{"formula": "Sr4SeS3", "sg": "Pm-3m", "xc": "DFT (PBE)", "bulk modulus [GPa]": 47}
{"formula": "TiSiO4", "sg": "Cmmm", "xc": "MACE-MPA-0 (machine-learned potential)", "formation energy [eV per atom]": -2.94}
{"formula": "tetragonal AgCsO", "sg": "I4/mmm, tetragonal", "experiment": "a = 10.243, c = 6.168 Å", "xc": "DFT (PBE)", "lattice constant a [Å]": 10.42, "lattice constant c [Å]": 6.298}
{"formula": "L21 Ni2MnSb(110) surface", "case": "8.4 Å thick layer", "xc": "DFT (PBEsol)", "mean distance to the nearest neighbour [Å]": 2.498, "distance between the film's outermost nuclei [Å]": 7.188, "shortest distance between two atoms [Å]": 2.457}
{"formula": "triclinic AlGa2Li2Ge", "sg": "P1, triclinic", "case": "Pb substitutional on Ga (PbGa) (site 3 of 4), on 1 of 8 sublattice sites", "xc": "DFT (PBEsol)", "substitution energy [eV]": 0.49}
{"formula": "diamond-cubic Ge", "experiment": "bulk modulus = 76.8 GPa", "xc": "DFT (PBE)", "bulk modulus [GPa]": 59}
{"formula": "rhombohedral Mg5S3Se2", "sg": "R3m, rhombohedral", "xc": "DFT (PBEsol)", "calculated smallest direct gap [eV]": 2.533}
{"formula": "CdCl2-type CoCl2", "sg": "R-3m, rhombohedral", "case": "two-dimensional structure, 2-layer-thick film", "xc": "PBEsol0", "ionization potential [eV]": 8.64}
{"formula": "sodalite-type ZnO", "experiment": "ZnO (P63mc): volume = 11.90 Å³/atom (298 K, diffraction)", "xc": "PBE+D3(BJ)", "volume [Å³ per atom]": 14.9}
{"formula": "cubic Al4HfBa", "sg": "F-43m, cubic", "case": "Ti substitutional on Hf (TiHf), on 1 of 4 sublattice sites", "xc": "r2SCAN meta-GGA", "density of states within about 0.4 eV of the Fermi level [states/eV per atom]": 0.609, "net spin moment of the cell [μB]": 0.001, "largest spin moment on one atom [μB]": 0.002}
{"formula": "tetragonal Cu2Sb", "sg": "P4/nmm, tetragonal", "case": "Ge substitutional on Sb (GeSb), on 1 of 8 sublattice sites", "xc": "DFT (PBE)", "lattice constant a [Å]": 4.004, "lattice constant c [Å]": 6.129, "mean distance from the doped site to its 9 nearest neighbours [Å]": 2.690, "change in volume per atom [%]": -1.719}
{"formula": "monoclinic PdPt3Ge2Si2", "sg": "Pm, monoclinic", "case": "Ga substitutional on Ge (GaGe) (site 2 of 2), 25% Ga doping", "xc": "DFT (PBEsol)", "density of states within about 0.4 eV of the Fermi level [states/eV per atom]": 0.238}
{"formula": "CoRuSi4", "sg": "P4/mmm", "xc": "MACE-MPA-0 (machine-learned potential)", "remark": "doubtful: the cell and its end members may not have kept one structure", "energy of mixing from CoSi2 and RuSi2 in the Fm-3m structure [meV/atom]": -4.343}
{"formula": "tetragonal IrRu", "sg": "P4/mmm, tetragonal", "case": "neutral Ir-on-Ru antisite (IrRu), 32-atom host supercell", "xc": "DFT (PBEsol)", "mean outward shift of the defect site's first shell of neighbours [Å]": 0.009, "largest shift of a host atom [Å]": 0.010}
{"formula": "TaCo2Al", "sg": "P4/mmm", "case": "(110) surface, 5.9 Å film", "xc": "DFT (PBE)", "density of states within about 0.2 eV of the Fermi level [states/eV per atom]": 0.765}
{"formula": "Ga5AlP4As2", "sg": "P3m1", "case": "neutral Ga vacancy (site 2 of 5), 36-atom cell", "xc": "DFT (PBEsol)", "mean outward shift of the defect site's first shell of neighbours [Å]": -0.187, "largest shift of a host atom [Å]": 0.239}